With r2SCAN meta-GGA, we obtain for He_i in AlHf2NZr in Cmcm (remark: in a cell of 20 atoms) a binding energy of one added He atom of -3.01 eV and a volume that one added He atom takes up of 4.4 Å³.

With r2SCAN meta-GGA, we obtain for Cu3Er3Sb4 in I-43d (temperature: 300, doping: 20) (remark: 4f levels left out) a calculated band gap with spin-orbit coupling, negative for an overlap of 0.36 eV.

Calculations on MgIr7 in Fm-3m with r2SCAN meta-GGA yield a volume of 14 Å³ per atom.

With r2SCAN meta-GGA, we obtain for half-Heusler PtSbSc an electron mass in the lightest direction of 1.08 mₑ, an electron mass in the heaviest direction of 1.08 mₑ, an electrons' distance to the next band at their edge of 0.77 eV, an electrons' least distance to the next band, among the states near their edge of 0.77 eV, a distance from the electrons' edge to the other spin's of 0.00 eV and a hole mass in the lightest direction of 0.35 mₑ.

In experiments on Ni2TiIn (Fm-3m), the formation enthalpy is -114 kJ/mol, or -0.295 eV per atom (by high-temperature direct reaction calorimetry). Calculations on Ni2TiIn in Fm-3m with r2SCAN meta-GGA yield a formation energy of -0.4 eV per atom.

With r2SCAN meta-GGA, we obtain for the (11-20) surface of Ta6Ga5 in P63/mmc a surface energy of 2.2 J/m².

Calculations on Sr2Ge3 in Cmcm with r2SCAN meta-GGA yield a formation energy of -0.6 eV per atom.

Calculations on Cu2CdSnSe3S in Cm with r2SCAN meta-GGA yield a bulk modulus of 63 GPa.

Calculations on Hf5K4O12 in P-3m1 with G0W0@r²SCAN (with r²SCAN's spin-orbit coupling added) yield a calculated least direct gap by G0W0 with spin-orbit coupling of 5.39 eV and a calculated excess of the least direct gap over the band gap by G0W0 with spin-orbit coupling of 0.00 eV.

Calculations on EuIn2Ir in Cmcm with r2SCAN meta-GGA yield a density of 10.35 g/cm³, an energy above competing phases of -29 meV/atom, a cohesive energy of 4.11 eV/atom and a states at Fermi level of 0.69 per eV per atom.

With r²SCAN+rVV10, we obtain for Cl24MnRh7Se36 in P1 a volume of 26 Å³ per atom.

Calculations on MnO6Si2Zn in C2/c with r²SCAN+rVV10 yield a net magnetic moment of 0.0 μB per atom.

With r2SCAN meta-GGA, we obtain for Ga6Mn2Zr3 in Pmmn a formation energy of -0.5 eV per atom.

Calculations on AlTiZr2 in Fm-3m with r2SCAN meta-GGA yield a shear modulus of 41 GPa and a Young's modulus of 109 GPa.

With r²SCAN+rVV10, we obtain for AsGaSZn in R3m a flatness of the equilibrium shape of 1 and a sphericity of the equilibrium shape of 0.907.

With HSE06 hybrid DFT, we obtain for Zn2Al3CrO8 in R-3m a calculated least direct gap of 5.19 eV.

With r2SCAN meta-GGA, we obtain for the (101) surface of Cu2CdSiO4 in I-4 (remark: perhaps lowered by a distortion) a surface energy of 0.2 J/m².

Calculations on mullite-type Mn2O5Y with r²SCAN+rVV10 yield a shear modulus of 94 GPa and a Young's modulus of 241 GPa.

In the lab, CoO (Fm-3m) shows a formation enthalpy of -237.9 kJ/mol. With r2SCAN meta-GGA, we obtain for zinc-blende CoO in F-43m a formation energy of -1.1 eV per atom.

Calculations on PtSeSn in P213 with r2SCAN meta-GGA yield a formation energy of -0.6 eV per atom.

With r²SCAN+rVV10, we obtain for Bi2Sb2Te3 in R-3m a shear modulus of 22 GPa and a Young's modulus of 53 GPa.

Calculations on V_N× in Hf3N2Ta in Cmcm (N-rich regime) with r2SCAN meta-GGA yield a formation energy of 3.3 eV.

Calculations on ScAl2Si in P4/mmm with r2SCAN meta-GGA yield a calculated band gap of 0.0 eV.

With r2SCAN meta-GGA, we obtain for Mg2MoO5 in C2/m a mean surface energy of the equilibrium shape of 0.55 J/m², a share of the equilibrium shape on its main form of face of 38 %, a flatness of the equilibrium shape of 1.33, an elongation of the equilibrium shape of 1.13, a sphericity of the equilibrium shape of 0.85 and a formation energy of a 5 nm particle of -2.484 eV per atom.

With r²SCAN+rVV10, we obtain for BrF47Mo8(101) surface in I4mm a surface energy of 0.0 J/m².

With r2SCAN meta-GGA, we obtain for O5SnTi2 in P21/m a net magnetic moment of 0.0 μB per atom.

Calculations on AuCu4Tb in F-43m with r2SCAN meta-GGA yield a formation energy of -0.4 eV per atom.

Calculations on double perovskite Ca3O6Te with DD-r²SCANH with spin-orbit coupling yield a calculated band gap of 7.0 eV.

With r2SCAN meta-GGA, we obtain for Ga7MnO28Si8(10-1) surface in P1 a surface energy of 1.0 J/m².

Calculations on LiSc3Pt4 in Im-3m with r²SCAN+rVV10 yield a net magnetic moment of 0.0 μB per atom.

With DFT (PBEsol), we obtain for NSc2(10-17) surface in R-3m a surface energy of 1.5 J/m².

Calculations on V_Te× in InLa3Te2 in Immm (Te-rich regime) with r²SCAN+rVV10 yield a formation energy of 4.8 eV.